Computed values

SevenNet-0 (machine-learned potential) run on rhombohedral CuGePSe [R3m], antimony incorporated on the selenium sublattice (Sb(Se)), on 1 of 13 sublattice sites finished: ΔE_sub = 0.98 eV
HISS run on trigonal UBi2O6 [P-3m1], (11-20) surface plane, 7.8 Å thick film finished: electron affinity (EA) = 2.92 eV
OFR2 run on Zr2TiMo3N6 [P312], neutral Zr-on-Mo antisite (site 3 of 3), 36-atom cell finished: density of states N(E) averaged over approximately EF ± 0.4 eV = 0.374 states/eV per atom
DFT (r2SCAN) run on cubic TiV3 [Fm-3m] finished: a = 6.089 Å
DFT (PBEsol) run on BaSrMg5Ag5 [Pmmm] finished: calculated band-gap energy = 0.00 eV
HISS run on monoclinic Ta2SnO6 [C2/m], (010) surface plane, 7.7 Å thick film finished: calculated min. direct gap = 4.064 eV
DFT (r2SCAN) run on tetragonal W2Cr [I4/mmm], (110) surface plane, 10.8 Å thick film finished: mean nearest-neighbour distance = 2.559 Å, distance between the top and bottom atomic planes of the slab = 8.599 Å, separation of the closest pair of atoms = 2.488 Å
DD-RSH-CAM run on tetragonal InGa2P3 [P-4m2], boron incorporated on the gallium sublattice (B(Ga)) (site 2 of 2), on 1 of 16 sublattice sites finished: calculated maximum bandgap in the neighbourhood of the Fermi energy = 1.726 eV, calculated gap between the highest occupied and lowest unoccupied levels = 1.726 eV
HISS run on TiAuZnGa [Pmmm] finished: density of states N(E) averaged over approximately EF ± 0.4 eV = 0.422 states/eV per atom
DFT (PBEsol) run on monoclinic InGaAlP3 [Cc] finished: vL (polycrystal) = 5.931 km/s, speed of sound (shear waves, polycrystal) = 3.320 km/s, elastic Debye temperature θD = 393.6 K
HISS run on Hf2Ti2SSe7 [P3m1] finished: density of states N(E) averaged over approximately EF ± 0.4 eV = 0.019 states/eV per atom
DFT (PBEsol) run on hexagonal GdPtP [P-6m2], (11-20) surface plane, 10.3 Å thick film finished: density of states N(E) averaged over approximately EF ± 0.2 eV = 0.384 states/eV per atom, DOS spin polarization near EF = -5.31 %, largest single-site spin moment (m_max) = 6.984 μB
hybrid DFT (HSE06) run on CdZnSeTe [Pmn21], Ga substituting for Zn, 1 in 8 finished: ΔE_sub = 1.43 eV
hybrid DFT (HSE06) run on orthorhombic Ba4Ag3Ga [Pmm2], neutral missing silver atom (v(Ag)) (site 1 of 3), cell size N_atoms = 32 finished: density of states N(E) averaged over approximately EF ± 0.4 eV = 0.691 states/eV per atom
PET-OMAD-S (machine-learned potential) run on tetragonal KRh2P2 [I4/mmm] finished: atomic volume = 19.4 Å3/atom; vs observed: volume = 19.59 Å³/atom (diffraction)
r2SCAN+rVV10 run on tetragonal Sc2FePt [P4/mmm], (110) surface plane, 9.0 Å thick film finished: density of states N(E) averaged over approximately EF ± 0.2 eV = 0.679 states/eV per atom, DOS spin polarization near EF = -7.37 %, largest single-site spin moment (m_max) = 2.872 μB